Computed values

r2SCAN predicts that TiMo4N3 in P21/m has a volume of 11.4 Å^3/atom.
vdW-DF3-opt2 predicts that Ti2Nb2C3Cl2 in R3m has a volume of 13.4 Å^3/atom.
rev-vdW-DF2 predicts that Tl2SrF4 in I4/mmm has a volume of 20.4 Å^3/atom.
r2SCAN predicts that Sn2GeRuS4 in Cc has a volume of 22.0 Å^3/atom.
r2SCAN+rVV10 gives RbBaP in P4/nmm a volume of 40.5 Å^3/atom.
r2SCAN gives LaMg2NbN4 in Pnma a volume of 14.9 Å^3/atom.
r2SCAN gives CaTc2Ge2 in C2/m a volume of 18.3 Å^3/atom.
r2SCAN predicts that Bi3S4Cl in R3m has a volume of 28.2 Å^3/atom.
r2SCAN gives Ca3Mg5Zn10 in Cc a volume of 19.0 Å^3/atom.
r2SCAN+rVV10 predicts that barium tritelluride in P-42_1m has a volume of 35.2 Å^3/atom.
HSE06 gives SrLa2Se4 in I-42d a volume of 27.2 Å^3/atom.
r2SCAN predicts that PdAg3H in P4/mmm has a volume of 13.9 Å^3/atom.
r2SCAN predicts that Zr4Ni2N in Fd-3m has a volume of 16.1 Å^3/atom.
r2SCAN predicts that orthorhombic yttrium tungstate in Pbcn has a volume of 21.1 Å^3/atom.
r2SCAN predicts that Ti2InB2 in P-6m2 has a volume of 12.9 Å^3/atom.
HSE06 predicts that SmBiO3 in R-3 has a volume of 16.4 Å^3/atom.
r2SCAN gives Cs6TlGaSb4 in P2_1/m a volume of 50.8 Å^3/atom.
r2SCAN gives TaCo3 in P63/mmc a volume of 11.9 Å^3/atom. In experiments on TaCo3 (Pm-3m), the volume is 12.36 Å³/atom (diffraction).
r2SCAN+rVV10 gives K2NaSbSeS3 in P21 a volume of 27.0 Å^3/atom.
LDA gives Pd3Zn in P4/mmm a volume of 13.7 Å^3/atom.
r2SCAN predicts that barium nickelate in P6_3cm has a volume of 13.2 Å^3/atom. Measurements on BaNiO3 (P63mc) find a volume of 13.20 Å³/atom (diffraction).
r2SCAN0 predicts that HgSi2O5 in P2_1/c has a volume of 15.7 Å^3/atom.
rev-vdW-DF2 predicts that AgTe2 in P-3m1 has a volume of 26.6 Å^3/atom.
r2SCAN+rVV10 predicts that Al2TeSe in R3m has a volume of 28.1 Å^3/atom.